Simulation summary

Compound  Symmetry  System  Theory  Result  experimental value
RhFeScGe  F-43m  spin-unpolarized  r2SCAN  formation energy -0.5 eV per atom  -
Rb4I3Br  R-3m  -  the RPA on the volume (on PBEsol's orbitals)  volume by the RPA 40.09 Å³ per atom  -
BaMo2P3O12  Cc  -  r2SCAN+U  net magnetic moment 0.0 μB per atom  -
BaHgSnTe4  I-4  -  r2SCAN+rVV10  volume 38 Å³ per atom  -
P3O5F3  Cm  -  r2SCAN+D4  formation energy -2.3 eV per atom  -
PbNi3C  Pm-3m  -  r2SCAN  formation energy 0.2 eV per atom  -
NbAgI6  P-31c  -  HSE06  computed least direct gap 1.03 eV  -
FeK2O3  Pbcn  -  r2SCAN+U  density 3.28 g/cm³; energy above competing phases 13 meV/atom  -
Zr2CAs  R-3m  -  r2SCAN  volume 16 Å³ per atom  -
Mg8O7(OH)2  R-3m  -  r2SCAN+rVV10  net magnetic moment 0.0 μB per atom  -
Ta2ThBaO8  I-4  -  r2SCAN  net magnetic moment 0.0 μB per atom  -
CoAsP2  Imm2  -  r2SCAN+rVV10  formation energy -0.4 eV per atom  -
InMnCuSe3  Cm  -  r2SCAN  volume 25 Å³ per atom  -
SnTl2S3  C2/m  -  r2SCAN+rVV10  volume 26 Å³ per atom  volume = 27.15 Å³/atom (diffraction)
OsLaNaH6  F-43m  -  HSE06  computed least direct gap 3.93 eV  -
Ni3In2  P63/mmc  -  r2SCAN  volume 15 Å³ per atom  -
VAg3O4  C2  spin-unpolarized  r2SCAN  volume 15 Å³ per atom  VAg3O4 (C2/c): volume = 14.55 Å³/atom (153 K, diffraction)
BaCe2EuO6  Pmc21  -  r2SCAN  density 6.75 g/cm³; energy above competing phases 33 meV/atom; cohesive energy 6.36 eV/atom; states at Fermi level 1.06 per eV per atom  -
In2Au2Ag  P-3m1  -  r2SCAN  density 11.45 g/cm³; energy above competing phases -3 meV/atom; cohesive energy 3.12 eV/atom; states at Fermi level 0.23 per eV per atom  -
LiBC  P-6m2  -  PBE  density 2.13 g/cm³; energy above competing phases 16 meV/atom; cohesive energy 5.61 eV/atom; states at Fermi level 0.04 per eV per atom  -
CoTeO4  I41md  -  r2SCAN+U+rVV10  largest atomic moment 2.57 μB; magnetisation 0.00 T; size of the spin polarisation at Fermi level 0.0 %; lead of parallel spins over the best other order -13 meV per magnetic atom  -
MgCsAsO4  P21/c  -  r2SCAN  net magnetic moment 0.0 μB per atom  -
Si5N2S2Cl10  P1  -  r2SCAN+D4  volume 26 Å³ per atom  -
InTl3RbF7  P1  -  DD-r2SCANH with spin-orbit coupling  excess of the least direct gap over the band gap by DD-r2SCANH 0.13 eV  -